* Ga$_2$In$_5$P$_4$As$_3$ (Cm), neutral As monovacancy (VAs) (site 3 of 3), 42-atom host supercell, chemical potentials taken from the elemental phases: mBEEF (remark: doubtful: it includes the strain energy of another functional's geometry) ΔE$_f$ 2.52 eV
* WTaO$_4$, slab cut parallel to the (100) plane, ~8 Å thick ({001} of the parent tetragonal lattice), outermost Ta replaced by Ru: r²SCAN highest spin magnetic moment among all atomic sites 0.594 μ_B
* Cd2BiSbO6 (R3): LDA formation energy -1.30 eV atom⁻¹
* Ta$_4$In$_4$CO$_{15}$ (P1): optPBE-vdW highest spin magnetic moment among all atomic sites 0.751 μ_B
* Mo$_3$TiS$_6$Se$_2$ (Pmm2), neutral Mo-on-Ti antisite defect (MoTi), cell size N$_{atoms}$ = 48: LDA electronic density of states near the Fermi level (within about 0.4 eV) 0.289 states/eV per atom
* KCrO$_2$ (potassium chromite) (P6$_3$/mmc): HSE (remark: not the ground state) cell volume per atom 12.0 Å3/atom; vs experimental value: KCrO2 (R-3m): volume = 11.97 Å³/atom (diffraction)
* TiCo (Pnma), (100) surface, 7.8 Å film: optB88-vdW electronic density of states near the Fermi level (within about 0.2 eV) 0.919 states/eV per atom
* SnV$_5$ (Cmmm), (1 0 0) facet, 6.5-Å-thick slab: r2SCAN+D3(BJ) work function φ 4.86 eV